Computed values

1. PtSSe (P2/m): GFN1-xTB (tight binding) density of states within about 0.4 eV of the Fermi level 0.325 states/eV per atom
2. Al3 As5 Ga3 P1 (P3m1), Sn replacing As (site 5 of 5), dopant: Sn, 20%: PW91 calculated gap between filled and empty levels 0.000 eV
3. Nb2TaCN2 (Amm2): r2SCAN density of states within about 0.4 eV of the Fermi level 0.429 states/eV per atom
4. Pt1 Si1 V1 (110) surface (F-43m), thickness t = 10.3 Å: SevenNet-l3i5 (machine-learned potential) surface energy 1.41 J/m²
5. Cd2 S1 Te1 (Pmn21): WC formation energy -0.48 eV per atom
6. C2 Si1 Ti1 (10-10) surface (P63mc), thickness t = 5.6 Å: PBEsol ionization energy 5.26 eV
7. V2CO2 (I-4m2): PBE+D3(BJ) volume 11.9 Å³ per atom
8. Ga3Sn (Cm), Zn substituting for Ga (site 1 of 3), 1 in 24: MACE-MPA-0 (machine-learned potential) substitution energy 0.04 eV
9. Hf1 Si4 Ti1 (F222), neutral Si vacancy (14-fold site), supercell size: 36 atoms: r2SCAN density of states within about 0.4 eV of the Fermi level 0.375 states/eV per atom
10. Nb1 O10 Sb2 Ta1 (P1): mBJ hole mass (harmonic mean over directions) 4.445 m_e
11. YNbO4 (P2/c), (001) surface, 8.0 Å film: PBE calculated band gap 3.52 eV; vs expt.: bulk YNbO4 (monoclinic fergusonite, C2/c): band gap = 4.55 eV (powder, UV-vis diffuse reflectance)
12. Cs2IrCl6 (Fm-3m), (111) surface, 5.8 Å film: PBE work function 5.50 eV
13. SiGe7 (Cm), neutral Ge interstitial, 32-atom cell, Si-rich: PET-MAD-S 1.6 (machine-learned potential) formation energy 3.40 eV
14. B3 C6 N2 P1 (P1): WC (remark: doubtful: it includes the strain energy of another functional's geometry) formation energy 0.00 eV per atom
15. PbF2 (Fm-3m), (111) surface, 3.5 Å film: HSE06 ionization energy 7.92 eV
16. Hf2 Se6 Zr1 (C2/m), isolated sheet, 1-layer slab: GLLB-SC calculated band gap 1.17 eV
17. Bi2 Ge1 Te4 (R3m): vdW-DF2 calculated smallest direct gap 0.384 eV; vs expt.: Bi2 Ge1 Te4 (R-3m): optical gap = 0.23 eV (298 K)
18. S1 Se1 Si1 (P3m1), Al replacing Si, 1/9 substitution: PBE+D3 (remark: doubtful: the moment doesn't fit the electron count, so bands are partly filled on this k-mesh) net spin moment of the cell 0.776 μB, largest spin moment on one atom 0.116 μB
19. Al5 Ba1 O9 (P63/mmc), C replacing O (site 1 of 3), 1/18 substitution: PBEsol (remark: doubtful: it includes the strain energy of another functional's geometry) substitution energy 8.33 eV
20. Al1 In1 Sb2 (11-20) surface (P3m1), thickness t = 9.1 Å: PBEsol (remark: doubtful: it includes the strain energy of another functional's geometry) surface energy 0.45 J/m²
21. As1 In5 P4 (11-20) surface (R3m), thickness t = 8.5 Å: PBEsol electron affinity 4.10 eV
22. N2 Nb1 Ta1 (P-6m2): PBEsol (remark: without LO-TO splitting) highest zone-center phonon 665 cm⁻¹
23. A-La2O3 (0001) surface, thickness t = 6.0 Å: HSE06@PBE electron affinity 1.25 eV; vs expt.: La2O3 (P-3m1): electron affinity = 1.9 eV
24. Mg1 O4 Zn3 (R-3m), F replacing O (next to 6 Zn), 1/16 substitution: r2SCAN (remark: doubtful: it includes the strain energy of another functional's geometry) substitution energy 0.92 eV